W3GaC2 [P63/mmc], at 12 GPa / AM05 / electronic density of states near the Fermi level (within about 0.4 eV): 0.579 states/eV per atom
Mo2RhCo [P4/mmm] / HSE06 hybrid DFT / volume per atom: 13.4 Å3/atom
ZrRuOsAl [F-43m] / TM / electronic density of states near the Fermi level (within about 0.2 eV): 0.856 states/eV per atom / mean carrier speed at the Fermi energy: 3.709 10⁵ m/s
UBiTe [P4/nmm], biaxially strained by +1% in the (001) plane / rVV10 / magnetic moment: 0.92 μB per atom; vs observed: unstrained UBiTe (P4/nmm): saturation moment per atom = 0.7333 μB (single crystal, along c, 2 K, VSM magnetisation against field)
Ti8SnGeN4O2 [Imm2] / r2SCAN meta-GGA / a-axis lattice constant: 3.040 Å / cell length b: 23.31 Å / cell parameter along the c axis: 5.261 Å / crystallographic density Dx: 5.902 g/cm^3 / average nearest-neighbour interatomic distance: 2.183 Å / distance from oxygen to the closest atom in its first coordination shell: 2.240 Å
CsCl-type YPd / PET-MAD-S 1.6 (machine-learned potential) / ΔEf: -0.92 eV per atom; vs observed: YPd (phase not stated): formation enthalpy = -190 kJ/mol, or -0.984 eV/atom (298 K, high temperature calorimetry)
RuCu3Ga5 [I-4m2] / TM / calculated energy band gap: 0.00 eV
TiNb [Pmmn] / DFT (PBEsol) / calculated energy band gap: 0.00 eV
Mg2TaSe3 [P-3m1] / RPA@r²SCAN / ΔEf: -0.93 eV per atom
Sc6In2N [Fm-3m], biaxially strained by -1.5% in the (111) plane / DFT (PBEsol) / calculated energy band gap: 0.00 eV
Cs2MgZnAg2S4 [C222] / SevenNet-0+D3(BJ) (machine-learned potential) / volume per atom: 25.9 Å3/atom
Tl2Cu2ZrSe4 [C2/m] / r2SCAN meta-GGA / calculated energy band gap: 0.26 eV
C14H14Cl2N2O4Pt [C2/c], at 6 GPa / HSE06+D3 / crystallographic density Dx: 2.786 g/cm^3 / average nearest-neighbour interatomic distance: 1.226 Å / distance from nitrogen to the closest atom in its first coordination shell: 1.335 Å / longest N bond length in the first coordination shell: 1.337 Å / (V − V0)/V0: -20.19 %
Sr2MnNbO6 [Fm-3m], starting from the Fm-3m structure / DFT (PBEsol) (remark: doubtful) / spectral reflectance at 589 nm: 15.10 % / n at 589 nm: 2.232 / extinction coefficient at 589 nm: 0.267 / n at 193 nm: 1.544 / extinction coefficient at 193 nm: 1.150
GeSb2S4 [I-4m2] / r2SCAN meta-GGA / volume per atom: 23.0 Å3/atom
C2H6Te2 [P212121] / r²SCAN+D3(BJ) / crystallographic density Dx: 3.317 g/cm^3 / average nearest-neighbour interatomic distance: 1.321 Å / a-axis lattice constant: 5.750 Å / cell length b: 7.545 Å / cell parameter along the c axis: 13.17 Å / first-shell ⟨d⟩ at the Te site: 1.667 Å